SmRu3B2 (P6/mmm): theory against experiment

### Volume
| source | value | notes |
|---|---|---|
| DFT (PBE) | 13.43 Å³/atom | calculated |
| DFT (r2SCAN) | 13.25 Å³/atom | calculated |
| lab | 13.26 Å³/atom | diffraction |

### Lattice constant c
| source | value | notes |
|---|---|---|
| DFT (PBEsol) | 2.946 Å | calculated |
| lab | 3.01 Å | hexagonal CeCo3B2 type |

### Lattice constant a
| source | value | notes |
|---|---|---|
| DFT (PBEsol) | 5.517 Å | calculated |
| lab | 5.514 Å | hexagonal CeCo3B2 type |
| lab | 5.536 Å | hexagonal CeCo3B2 type |